Simulation summary

Measurements on unstrained HfPdSn (F-43m) find a volume of 20.83 Å³/atom (diffraction). When half-Heusler HfPdSn (space group F-43m) (+1.2% biaxial strain in the (111) plane) is calculated with DFT (PBEsol), the volume is 21.1 Å³ per atom.
We ran DFT (PBEsol) on CdHg3ZnS5 (space group No. 160) (at 0.5 GPa) and found that its volume is 23.8 Å³ per atom.